Task: estimate the DFT-r2SCAN result for Sc2MgN in P6_3/mmc ((0001)-plane biaxial strain: -3%).
Answer: density of states within about 0.2 eV of the Fermi level 0.933 states/eV per atom and mean in-plane stress, positive in tension -7.647 GPa

Task: estimate the HSE06+D3 result for Li2TeCl6 in P-31m (uniaxial strain ∥ [1-100]: +3%).
Answer: mean transverse strain -0.669 %

Q: What does DFT-HSE06 give for CuSc3SiS7 in P6_3 (shear strain of +2.25% between the [1-100] and [11-20] directions)?
A: The calculated smallest direct gap is 2.602 eV.

Task: estimate the DFT-PBEsol result for orthorhombic Ni2Si (uniaxial strain ∥ [010]: -1%).
Answer: volume 10.6 Å³/atom
Experiment gives unstrained Ni2Si (Pnma) a volume of 10.92 Å³/atom (diffraction).

Q: What does MACE-MPA-0 (machine-learned potential) give for CuAg3Co3 in Cm?
A: The formation energy is 0.31 eV/atom.

Task: estimate the DFT-HSE06 result for CO2 in C222_1 (remark: doubtful).
Answer: hole mass (harmonic mean over directions) 2.163 m_e

Q: What does DFT-HSE06 give for In2HfSiO7 in Cm (-0.8% uniaxial strain along [001])?
A: The calculated band gap is 4.49 eV.

Task: estimate the DFT-r2SCAN result for RbNa5As2 in Immm (+1% biaxial strain in the (010) plane).
Answer: volume 32.4 Å³/atom

Task: estimate the DFT-r2SCAN result for Hg3Zn2Se5 in Cm (+1% uniaxial strain along [100]).
Answer: longest distance from Hg to its first shell of neighbours 2.683 Å and mean transverse strain -0.307 %

Task: estimate the DFT (LDA) result for Mg2PbCl6 in P-31m (shear strain of +3.38% between the [1-100] and [11-20] directions).
Answer: onset of strong absorption (10 per μm) 4.154 eV, reflectance at 589 nm 12.93 %, refractive index at 589 nm 2.123, extinction coefficient at 589 nm 0.000, refractive index at 193 nm 1.352 and extinction coefficient at 193 nm 0.911

Q: What does DFT-PBEsol give for PtVTa5Sb in Pmm2?
A: The density of states within about 0.2 eV of the Fermi level is 1.276 states/eV per atom, the spin polarisation near the Fermi level is 1.71 %, the shear modulus (Hill average) is 64.82 GPa, the Young's modulus (Hill average) is 176.6 GPa, the largest spin moment on one atom is 0.597 μB and the Poisson's ratio (Hill average) is 0.362.

Q: What does DFT-HSE06 give for Ti2Si5C7 in R3m ((0001)-plane biaxial strain: -2.25%)?
A: The calculated smallest direct gap is 1.767 eV.

Task: estimate the r2SCAN+rVV10 result for PbBi2Te2Se2 in P2/m (-3% uniaxial strain along [100]).
Answer: hole mass (harmonic mean over directions) 0.195 m_e, energy relative to the unstrained cell 4.640 meV/atom and uniaxial stress, positive in tension -1.481 GPa

Task: estimate the DFT-r2SCAN result for Zn2Ir4TiHf in I-4m2 ((001)-plane biaxial strain: -0.8%).
Answer: density of states within about 0.4 eV of the Fermi level 0.374 states/eV per atom, energy relative to the unstrained cell 0.154 meV/atom and mean in-plane stress, positive in tension -0.216 GPa

Task: estimate the GFN1-xTB (tight binding) result for MoNbSe4 in R3m (at 8 GPa).
Answer: calculated band gap 0.00 eV

Q: What does r2SCAN+D3(BJ) give for BiTaS4 in C2/m?
A: The lattice constant a is 13.11 Å, the lattice constant b is 3.656 Å, the lattice constant c is 6.712 Å, the density is 6.115 g/cm³, the mean distance to the nearest neighbour is 2.500 Å and the β of the conventional cell is 119.0 °.

Q: What does MN15-L give for La4O3 in I4/mmm ((001)-plane biaxial strain: -0.5%)?
A: The density of states within about 0.2 eV of the Fermi level is 0.608 states/eV per atom.

Task: estimate the rev-vdW-DF2 result for AlCl3 in R-3.
Answer: elastic constant C33 29.04 GPa, elastic constant C44 5.64 GPa and Poisson's ratio (Hill average) 0.255

Q: What does HSE03 give for MoW5Nb in Fmm2 ((010)-plane biaxial strain: +2%)?
A: The density of states within about 0.2 eV of the Fermi level is 0.367 states/eV per atom.

Task: estimate the DFT-r2SCAN result for Sn2TiNbSe8 in C2/m.
Answer: density of states within about 0.4 eV of the Fermi level 0.379 states/eV per atom

Q: What does MACE-MPA-0 (machine-learned potential) give for Al4Mn2Sc in I4/mmm (lattice fixed to that of ScMn2Ga4)?
A: The bulk modulus is 79 GPa.

Task: estimate the TASK result for PtZrGe in Pnma ((001) plane strained biaxially by +1%, remaining dimensions unchanged).
Answer: density of states within about 0.4 eV of the Fermi level 0.201 states/eV per atom

Q: What does r2SCAN+D3(BJ) give for GaSCl in Amm2 (-0.75% biaxial strain in the (001) plane)?
A: The volume is 25.5 Å³/atom.

Q: What does DFT-HSE06 give for AgMn4C2As in P-6m2 (remark: doubtful)?
A: The lowest optical phonon at the zone centre (negative if imaginary) is 51.84 cm⁻¹.